Computed values

With r²SCAN, we obtain for lead aluminum niobium oxide (Pb$_2$AlNbO$_6$) (Pmm2) an average volume per atom of 12.3 Å^3/atom.
With MACE-MPA-0 (machine-learned potential), we obtain for gallium aluminum phosphide (GaAl$_2$P$_3$) (I$\bar{4}$m2) (+1% biaxial strain in the (100) plane) an average volume per atom of 21.1 Å^3/atom.
With MACE-MPA-0 (machine-learned potential), we obtain for InGaNAs (R3m) an average volume per atom of 19.5 Å^3/atom.
With GFN1-xTB (tight binding), we obtain for tin silicide (SnSi$_{13}$) (R3) an average volume per atom of 22.5 Å^3/atom.
Calculations on FeB-type TiSi (+0.75% uniaxial strain along [001]) with GGA-PBE yield an average volume per atom of 15.0 Å^3/atom.
With GGA-PBE, we obtain for LaLuAl2O6 (I-42m) an average volume per atom of 10.6 Å^3/atom.
Experiment gives Au (Fm-3m) a volume of 16.96 Å³/atom (diffraction). With GGA-PBE, we obtain for Au an average volume per atom of 18.0 Å^3/atom.
Calculations on CrTaNb4N6 (P3m1) with GGA-PBE yield an average volume per atom of 10.5 Å^3/atom.
Calculations on cadmium zinc oxide (Cd$_2$Zn$_5$O$_7$) (R3m) with MACE-MPA-0 (machine-learned potential) yield an average volume per atom of 13.6 Å^3/atom.
Calculations on MgZnO2 (P3m1) (+3% biaxial strain in the (0001) plane) with WC (remark: doubtful: it relaxed to a cell whose proportions differ from the given one's by over 8%) yield an average volume per atom of 10.9 Å^3/atom.
Calculations on wurtzite GaSb (P6$_3$mc) (started as wurtzite) with PET-MAD-S 1.6 (machine-learned potential) yield an average volume per atom of 28.9 Å^3/atom.
Calculations on Cu3VO4 (I-42m) (+1% uniaxial strain along [100]) with GGA-PBE yield an average volume per atom of 11.9 Å^3/atom.